Computed values

r²SCAN gives Hf₅W₃O₁₉ in P1̄ a shear elastic modulus of 72 GPa and an elastic modulus of 182 GPa.

r2SCAN+U gives Al2WO6 in P321 a shear elastic modulus of 127 GPa and an elastic modulus of 320 GPa.

r²SCAN gives β-cadmium diphosphide a shear elastic modulus of 30 GPa and an elastic modulus of 78 GPa.

r2SCAN+rVV10 gives caesium aluminium molybdate (CsAlMo₂O₈) in P3̄m1 a shear elastic modulus of 30 GPa and an elastic modulus of 72 GPa.

r2SCAN+rVV10 predicts that ZnSnBiSb in R3m has a shear elastic modulus of 18 GPa and an elastic modulus of 48 GPa.

r²SCAN predicts that BeB₂O₄ in R3̄ has a shear elastic modulus of 172 GPa and an elastic modulus of 425 GPa.

r²SCAN gives HgTiTeO₆ in Pna2₁ a shear elastic modulus of 56 GPa and an elastic modulus of 143 GPa.

r²SCAN predicts that TlMo₂O₅ in C2/m has a shear elastic modulus of 41 GPa and an elastic modulus of 103 GPa.

r²SCAN gives KTlLa₄O₄Te₃ in Cmmm a shear elastic modulus of 19 GPa and an elastic modulus of 51 GPa.

r²SCAN gives strontium thioindate (SrIn₂S₄) in Fddd a shear elastic modulus of 20 GPa and an elastic modulus of 51 GPa.

r²SCAN predicts that LaZrN₂ in R3̄m has a shear elastic modulus of 118 GPa and an elastic modulus of 292 GPa.

r2SCAN+rVV10 predicts that cotunnite-type tin dichloride in Pnma has a shear elastic modulus of 10 GPa and an elastic modulus of 25 GPa.

r²SCAN predicts that InP₂O₂N₃ in Cm has a shear elastic modulus of 67 GPa and an elastic modulus of 176 GPa.

r²SCAN predicts that Ru₃Pt₂ in P6₃/mmc has a shear elastic modulus of 135 GPa and an elastic modulus of 353 GPa.

r²SCAN predicts that alpha-Ce in Fm-3m has a shear elastic modulus of 43 GPa and an elastic modulus of 96 GPa. When it is measured, the shear modulus is 11.2 GPa (at room temperature, by ultrasonic pulse overlap, on a polycrystal). When Ce (γ, fcc, Fm-3m) is measured, the Young's modulus is 30 GPa (298 K).

r²SCAN gives Zr₄BC in Imma a shear elastic modulus of 65 GPa and an elastic modulus of 163 GPa.

r2SCAN+U+rVV10 predicts that V₂TeO₈ in P3̄ has a shear elastic modulus of 21 GPa and an elastic modulus of 52 GPa.

r²SCAN gives LiSc₃Sb₂Te₂ in R3̄m a shear elastic modulus of 29 GPa and an elastic modulus of 72 GPa.

r2SCAN+rVV10 predicts that K₂CdTe₂ in Ibam has a shear elastic modulus of 7 GPa and an elastic modulus of 19 GPa.

r²SCAN predicts that FeCo₇ in Fm3̄m has a shear elastic modulus of 93 GPa and an elastic modulus of 243 GPa.

r²SCAN gives SrCd2As2 in P-3m1 a shear elastic modulus of 32 GPa and an elastic modulus of 79 GPa.

r2SCAN+U gives Li4Ni5O12 in C2/c a shear elastic modulus of 68 GPa and an elastic modulus of 174 GPa.

r²SCAN predicts that L21 Cu₂TiAl has a shear elastic modulus of 67 GPa and an elastic modulus of 175 GPa.

r2SCAN+rVV10 predicts that matlockite-type strontium fluoride iodide has a shear elastic modulus of 17 GPa and an elastic modulus of 41 GPa.

r²SCAN predicts that TaBO4 in I41/amd has a shear elastic modulus of 172 GPa and an elastic modulus of 433 GPa.

r2SCAN+rVV10 predicts that ZnBe₃Se₄ in Cm has a shear elastic modulus of 47 GPa and an elastic modulus of 118 GPa.

r2SCAN+D4 predicts that ZrTe3 in C2/m has a shear elastic modulus of 23 GPa and an elastic modulus of 56 GPa.

r²SCAN predicts that MgNbOsIr in F4̄3m has a shear elastic modulus of 127 GPa and an elastic modulus of 323 GPa.

r²SCAN predicts that Y₅TaWO₁₂ in P1̄ has a shear elastic modulus of 76 GPa and an elastic modulus of 197 GPa.

r2SCAN+U predicts that AgCo7Au8O16 in P-3m1 has a shear elastic modulus of 67 GPa and an elastic modulus of 179 GPa.

r²SCAN gives BaNi₂AsP in I4mm a shear elastic modulus of 35 GPa and an elastic modulus of 92 GPa.

r²SCAN predicts that MnCo₄Ge₆ in I4̄2m has a shear elastic modulus of 72 GPa and an elastic modulus of 187 GPa.